{"compound": "Sc3YB2N6", "space_group": "No. 8", "method": "MACE-MPA-0 (machine-learned potential)", "remark": "without LO-TO splitting", "top zone-centre optical mode [1/cm]": 1713}
{"compound": "CGeSi14", "space_group": "No. 111", "method": "GFN1-xTB (tight binding)", "remark": "without LO-TO splitting", "top zone-centre optical mode [1/cm]": 485}
{"compound": "tantalum niobium phosphide TaNbP2", "space_group": "No. 156", "method": "MACE-MPA-0 (machine-learned potential)", "remark": "without LO-TO splitting", "top zone-centre optical mode [1/cm]": 356}
{"compound": "B2 YAu", "space_group": "Pm-3m", "method": "r2SCAN", "remark": "without LO-TO splitting", "top zone-centre optical mode [1/cm]": 100}
{"compound": "WZ InAs", "method": "rSCAN", "remark": "without LO-TO splitting", "top zone-centre optical mode [1/cm]": 213, "lab value": "InAs (P63mc): highest zone-centre phonon 217.2 cm⁻¹ (nanostructure, 78 K, Raman scattering)"}
{"compound": "BaHfO2S", "space_group": "No. 123", "method": "CHGNet 0.3.0 (machine-learned potential)", "remark": "without LO-TO splitting", "top zone-centre optical mode [1/cm]": 341}
{"compound": "CdHgSSe", "space_group": "No. 160", "system": "under uniaxial strain of -0.5% in the [0001] direction", "method": "PBEsol", "remark": "without LO-TO splitting", "top zone-centre optical mode [1/cm]": 259}
{"compound": "Pb2Si3Ge5", "space_group": "No. 119", "method": "PET-MAD-S 1.6 (machine-learned potential)", "remark": "without LO-TO splitting", "top zone-centre optical mode [1/cm]": 375}
{"compound": "marcasite FeS2", "system": "under uniaxial strain of +0.8% in the [001] direction", "method": "PET-MAD-S 1.6+D3(BJ) (machine-learned potential)", "remark": "without LO-TO splitting", "top zone-centre optical mode [1/cm]": 457, "lab value": "unstrained FeS2 (Pnnm): highest zone-centre phonon 455 cm⁻¹ (Raman scattering)"}
{"compound": "silver indium niobium oxide Ag2InNbO5", "space_group": "No. 99", "method": "CHGNet 0.3.0 (machine-learned potential)", "remark": "without LO-TO splitting", "top zone-centre optical mode [1/cm]": 840}
{"compound": "wurtzite AlP", "space_group": "P63mc", "system": "at 8 GPa", "method": "LDA", "remark": "without LO-TO splitting", "top zone-centre optical mode [1/cm]": 481}
{"compound": "yttrium gallium nitride YGaN2", "space_group": "No. 123", "method": "PBE", "remark": "without LO-TO splitting", "top zone-centre optical mode [1/cm]": 528}
{"compound": "nickel molybdenum phosphide NiMoP2", "space_group": "No. 194", "system": "under uniaxial strain of +2.4% in the [0001] direction", "method": "r2SCAN", "remark": "without LO-TO splitting", "top zone-centre optical mode [1/cm]": 394}
{"compound": "tantalum silicide Ta3Si", "space_group": "No. 223", "system": "at the lattice parameters of V3Si", "method": "PBEsol", "remark": "without LO-TO splitting", "top zone-centre optical mode [1/cm]": 436}
{"compound": "Sc2AlN3", "space_group": "Immm", "system": "+3% biaxial strain in the (001) plane", "method": "CHGNet 0.3.0+D3(BJ) (machine-learned potential)", "remark": "without LO-TO splitting", "top zone-centre optical mode [1/cm]": 502}
{"compound": "cadmium zinc telluride CdZnTe2", "space_group": "No. 160", "system": "-2.25% equibiaxial strain in (0001)", "method": "LDA", "remark": "without LO-TO splitting", "top zone-centre optical mode [1/cm]": 186}
{"compound": "CaY intermetallic", "space_group": "No. 221", "method": "r2SCAN", "remark": "without LO-TO splitting", "top zone-centre optical mode [1/cm]": 177}
{"compound": "InGaSe2", "system": "sheet, +2% uniaxial strain along a shortest lattice vector", "method": "PBEsol", "remark": "without LO-TO splitting", "top zone-centre optical mode [1/cm]": 264}
{"compound": "1T-TiS2", "system": "+2% equibiaxial strain in (0001)", "method": "GFN1-xTB (tight binding)", "remark": "doubtful: it relaxed to a cell whose proportions differ from the given one's by over 8%; without LO-TO splitting", "top zone-centre optical mode [1/cm]": 305}
{"compound": "Al4Te2SeS", "space_group": "No. 8", "method": "PET-OMAD-S+D3(BJ) (machine-learned potential)", "remark": "without LO-TO splitting", "top zone-centre optical mode [1/cm]": 450}
{"compound": "Cs4PtPd intermetallic", "space_group": "No. 166", "method": "r2SCAN", "remark": "without LO-TO splitting", "top zone-centre optical mode [1/cm]": 60}
{"compound": "barium lead zirconium oxide BaPbZr2O6", "space_group": "No. 38", "method": "MACE-MPA-0 (machine-learned potential)", "remark": "without LO-TO splitting", "top zone-centre optical mode [1/cm]": 701}
{"compound": "TaFe3 intermetallic", "space_group": "No. 225", "method": "PBE", "remark": "without LO-TO splitting", "top zone-centre optical mode [1/cm]": 241}
{"compound": "SnSiO4", "space_group": "No. 65", "system": "-2% equibiaxial strain in (001)", "method": "PBE", "remark": "without LO-TO splitting", "top zone-centre optical mode [1/cm]": 842}
{"compound": "scandium aluminum oxide ScAlO3", "space_group": "No. 194", "method": "MACE-MPA-0+D3(BJ) (machine-learned potential)", "remark": "without LO-TO splitting", "top zone-centre optical mode [1/cm]": 773}
{"compound": "Pd3Au intermetallic", "space_group": "No. 221", "system": "at the lattice parameters of Cu3Au", "method": "PBEsol", "remark": "without LO-TO splitting", "top zone-centre optical mode [1/cm]": 305}
{"compound": "Ti2NbCo2Al3 intermetallic", "space_group": "No. 25", "method": "PET-OMat-S (machine-learned potential)", "remark": "without LO-TO splitting", "top zone-centre optical mode [1/cm]": 345}
{"compound": "rhombohedral MoS2", "method": "PBE+D3(BJ)", "remark": "without LO-TO splitting", "top zone-centre optical mode [1/cm]": 463, "lab value": "MoS2 (P63/mmc): highest zone-centre phonon 470 cm⁻¹ (300 K, infrared reflectivity)"}
{"compound": "TlAlSb2", "space_group": "P-4m2", "system": "+1.5% shear strain between [100] and [001]", "method": "PET-OMAD-S (machine-learned potential)", "remark": "without LO-TO splitting", "top zone-centre optical mode [1/cm]": 292}
{"compound": "Mg2ZnO3", "space_group": "P-3m1", "method": "PBE+D3", "remark": "doubtful; without LO-TO splitting", "top zone-centre optical mode [1/cm]": 611}
{"compound": "Pd3Co3Si2Ge", "space_group": "No. 6", "method": "MACE-MPA-0 (machine-learned potential)", "remark": "without LO-TO splitting", "top zone-centre optical mode [1/cm]": 387}
{"compound": "1T-PtSe2", "method": "vdW-DF-cx", "remark": "without LO-TO splitting", "top zone-centre optical mode [1/cm]": 221}